Simulation summary

β-MoB was studied in DFT-r2SCAN, where its cell volume per atom equals 10.3 Å³ per atom. As measured, MoB (I41/amd) has a volume of 10.23 Å³/atom (diffraction).
Zn16GeSi15As16P16 in C2 was studied in r2SCANh, where its cell volume per atom equals 20.1 Å³ per atom.
Within HSE06+D3, SrGeSe2 in P21/c, no. 14 is found to have an E_form of -1.29 eV per atom.
LiBS2 in I-42d, no. 122 was studied in DFT-r2SCAN, where its cell volume per atom equals 14.8 Å³ per atom.
Sr7Cu8SnO16 in C2 was studied in r2SCAN+U (remark: the magnetic order is undecided), where its net spin moment equals 0.02 μ_B/atom.
Within DFT-r2SCAN, the RbTl3O5(001) surface in Pnma, no. 62 is found to have an energy of adsorption of H2O at a metal or metalloid ion site of -0.77 eV.
Within r2SCAN+rVV10, the Rh2MoO6(111) surface in P42/mnm, no. 136 is found to have a specific surface energy of 1.69 J/m2.
Ba3BiMg8(PO4)8 in P-1 was studied in r2SCAN0, where its E_form equals -2.89 eV per atom.
Within DFT-r2SCAN, Co2TiSi in Fm-3m, no. 225 is found to have a largest atom-resolved magnetic moment of 1.17 Bohr magnetons, a saturation magnetic polarisation J_s of 0.50 T, an absolute value of the spin polarization at E_F of 100 % and a ferromagnetic stabilization energy relative to the lowest competing magnetic order of 144 meV per magnetic atom. Experiment gives it a saturation moment per atom of 0.49 μB (L2_1 Heusler, 5 K, SQUID magnetometry).
Within r2SCANh, Mo11RhSi24 in P1, no. 1 is found to have a mass per unit volume of 6.40 g/cc and a formation energy with respect to competing phases of 93 meV atom⁻¹.
Within DFT-r2SCAN, the (131) surface of TaNb2Mo2 in Cmcm is found to have a vacuum work function of 4.35 eV.
Within DFT-r2SCAN, AgCd2InSe4 in I-42m, no. 121 is found to have a cell volume per atom of 28.5 Å³ per atom.